First-principles data

Within r2SCAN meta-GGA, CoNiGe$_2$ in P4/mmm, No. 123 is found to have a DOS near E$_F$ (about ±0.2 eV) of 0.379 states/eV per atom, a Fermi velocity averaged over the Fermi surface of 5.933 10⁵ m/s, a spin polarization near E$_F$ of 4.91 %, a maximum atom-resolved spin moment of 1.002 μ_B, a directionally averaged bare plasma frequency of 6.086 eV and a Drude ħω_p (ab-plane component) of 6.116 eV.

Experimentally, BP (F-43m) at ambient pressure has a volume of 11.68 Å³/atom (diffraction). Within DFT (PBEsol), c-BP (at 20 GPa) is found to have a V/N of 10.5 Å³/atom.